Simulation summary

Q: What does PBE+D3(BJ) give for 3R-tungsten(IV) sulfide (at 1.5 GPa)?
A: The theoretical band gap is 0.8 eV.
Experimentally, WS2 (3R, R3m) at ambient pressure has an optical gap of 2.07 eV.

Q: What does GFN1-xTB (tight binding) give for GaInPAs (R3m, #160)?
A: The volume is 24 Å³ per atom.

Task: estimate the PBEsol result for double perovskite Ba₂CaOsO₆ (remark: not the ground state).
Answer: lattice constant a 8.322 Å, density 6.926 g/cm³, mean distance to the nearest neighbour 2.159 Å, shortest distance from Ba to its first shell of neighbours 2.946 Å and longest distance from Ba to its first shell of neighbours 2.946 Å
Measurements on it find a = 8.346 Å (B-site ordered cubic double perovskite, powder, 3.5 K, Rietveld refinement).

Task: estimate the PBE result for MnFeCo₆ (Fm3̄m, #225).
Answer: lattice constant a 7.080 Å and mean distance from the Co site to its 12 nearest neighbours 2.503 Å

Task: estimate the r2SCAN result for GeMnFe₃O₇ (P6₃, #173).
Answer: net magnetic moment 0.0 μB per atom

Q: What does PBE give for ordered Ge₂.₅Si₀.₅N₄ (R3̄m, #166) (+1.5% biaxial strain in the (11-20) plane) (remark: doubtful)?
A: The hole mass (harmonic mean over directions) is 0.797 m_e.

Task: estimate the PBE result for Li₃In₂ (P3̄m1, #164).
Answer: formation energy -0.2 eV per atom
In the lab, Li3In2 (R-3m) shows a formation enthalpy of -130.5 kJ/mol (298 K, solution calorimetry in liquid tin).

Task: estimate the LAK result for Sr₂ZrVO₆ (P4/mmm, #123) (+4.5% biaxial strain in the (001) plane).
Answer: density of states at the Fermi level 0.381 states/eV per atom, spin polarisation near the Fermi level 100 % and largest spin moment on one atom 1.071 μB

Task: estimate the PBE result for B2 NiMn (-2% biaxial strain in the (001) plane).
Answer: net magnetic moment 2.2 μB per atom

Task: estimate the LDA result for Sr (Im-3m) (remark: doubtful).
Answer: Drude plasma energy (mean over directions) 2.728 eV

Q: What does PBEsol give for NbP2 (I4/mmm)?
A: The elastic constant C13 is 77.43 GPa, the elastic constant C33 is 468.7 GPa, the elastic constant C44 is 79.23 GPa, the Poisson's ratio (Hill average) is 0.233, the longitudinal speed of sound in a polycrystal is 7.460 km/s and the transverse speed of sound in a polycrystal is 4.402 km/s.

Q: What does PBEsol give for InGaN2 (P3m1)?
A: The theoretical band gap is 0.2 eV.
Measurements on In0.5Ga0.5N (alloy, wurtzite, P63mc) find a band gap of 1.75 eV (film, 295 K, optical absorption).

Task: estimate the r2SCAN result for fcc cobalt metal.
Answer: density 9.046 g/cm³, mean distance to the nearest neighbour 2.483 Å, lattice constant a 3.511 Å and mean distance from the Co site to its 12 nearest neighbours 2.483 Å
Measurements on it find a density of 8.8 g/cm³ (fcc, 298 K) and a = 3.55 Å (fcc (β), 293 K).

Q: What does HSE06@PBE give for wurtzite gallium monophosphide (P6₃mc, #186) (-1.6% uniaxial strain along [0001])?
A: The theoretical band gap is 2.0 eV.
As measured, GaP (P63mc) has a band gap of 2.19 eV (nanostructure, film, 10 K, photoluminescence excitation).

Q: What does PBE give for ScInN2 (R-3m) (+2.4% uniaxial strain along [1-100])?
A: The volume is 12 Å³ per atom.

Task: estimate the PBE0@PBE result for InGa₅Al₂Se₈ (P3m1, #156).
Answer: theoretical smallest direct gap 2.243 eV

Task: estimate the PET-OMat-S (machine-learned potential) result for AuZn (Fd3̄m, #227) (on the lattice of LiZn) (remark: without LO-TO splitting).
Answer: highest zone-center phonon frequency 182 cm⁻¹

Q: What does PBEsol give for ZrAs (F-43m)?
A: The formation energy is -0.4 eV per atom.

Task: estimate the PET-OMat-S (machine-learned potential) result for MnCoNi6 (R-3m) (remark: without LO-TO splitting).
Answer: highest zone-center phonon frequency 255 cm⁻¹

Task: estimate the r2SCAN result for Ta2Nb3N5 (R-3m) (at 10 GPa).
Answer: lattice constant a 3.090 Å, lattice constant c 37.83 Å, density 11.32 g/cm³, mean distance to the nearest neighbour 2.172 Å, shortest distance from N to its first shell of neighbours 2.149 Å and longest distance from N to its first shell of neighbours 2.217 Å

Task: estimate the PBE result for HfPdSi₄ (Amm2, #38) (at 4 GPa).
Answer: lattice constant a 3.566 Å, lattice constant b 3.977 Å, lattice constant c 12.77 Å, density 7.287 g/cm³, mean distance to the nearest neighbour 2.563 Å and mean distance from the Pd site to its 10 nearest neighbours 2.713 Å

Task: estimate the PBE+D3 result for α-tin(II) oxide (+1.2% biaxial strain in the (001) plane).
Answer: theoretical smallest direct gap 1.966 eV
In the lab, unstrained SnO (P4/nmm) shows a smallest direct gap of 2.27 eV.

Task: estimate the PBEsol result for KBTe2 (Cm) (at 5 GPa).
Answer: theoretical band gap 0.0 eV

Q: What does LDA give for Tl₂NCl (Pmn2₁, #31)?
A: The volume is 23 Å³ per atom.

Q: What does PBEsol give for CoPt (Pm3̄m, #221)?
A: The density of states within about 0.2 eV of the Fermi level is 1.727 states/eV per atom, the mean Fermi velocity is 2.348 10⁵ m/s, the spin polarisation near the Fermi level is -88.54 % and the largest spin moment on one atom is 2.044 μB.
Measurements on CoPt (CuAuI type, P4/mmm) find an ordered moment of 1.6 μB (for Co, ordered).

Q: What does PBE give for a sheet of VSe2 (on the lattice of SnSe2)?
A: The net magnetic moment is 0.3 μB per atom.

Task: estimate the PBEsol result for double perovskite Cs₂CuBiCl₆ (at 4 GPa).
Answer: hole mass (harmonic mean over directions) 0.380 m_e

Q: What does PBE give for Tl2As2TiS6 (P-3) (remark: without LO-TO splitting)?
A: The highest zone-center phonon frequency is 353 cm⁻¹.

Task: estimate the PBEsol result for Pb3SnS4 (P4/mmm) (+1.6% biaxial strain in the (110) plane).
Answer: energy relative to the unstrained cell 6.134 meV/atom and mean in-plane stress, positive in tension 2.334 GPa

Q: What does PBEsol give for ordered Hf₀.₅Zr₀.₅ (R3̄m, #166)?
A: The volume is 22 Å³ per atom.

Task: estimate the PBEsol result for ordered GaSb₀.₇₅As₀.₂₅ (P4̄3m, #215) (+2% uniaxial strain along [001]).
Answer: density 5.460 g/cm³, mean distance to the nearest neighbour 2.566 Å, shortest distance from Sb to its first shell of neighbours 2.638 Å, longest distance from Sb to its first shell of neighbours 2.641 Å and mean transverse strain -0.620 %

Q: What does r2SCAN give for Hf2N2Se (P-3m1) (on the lattice of Hf2N2S)?
A: The elastic Debye temperature is 425.4 K.